DFT results

Experiment gives CrSBr (Pmmn) a Debye temperature of 245 K (single crystal, calorimetric, T^3 term of specific heat). With r2SCAN+rVV10, we obtain for chromium sulfide bromide (CrSBr) (space group Pmmn) a B/G of 1.30, a longitudinal sound velocity vL of 4.06 km/s, a transverse sound velocity of 2.50 km/s, an average sound speed v_avg of 2.76 km/s, a Debye temperature θD of 293 K and a minimum lattice thermal conductivity κ_min of 0.64 W/mK.